Crystal, Space group, Case, experiment, Functional, Volume per atom [Å^3/atom]
AgCuHgGeSe4, "Ama2, #40", +2.4% uniaxial strain parallel to [100], -, r²SCAN, 25
γ-gallium(II) selenide, -, -, GaSe (P63/mmc): volume = 24.13 Å³/atom (diffraction), r²SCAN+D3(BJ), 25
ThBi, "Pm-3m, #221", -, -, optB86b-vdW, 30
CdGeTe2, P4/mmm, -, -, PBEsol, 26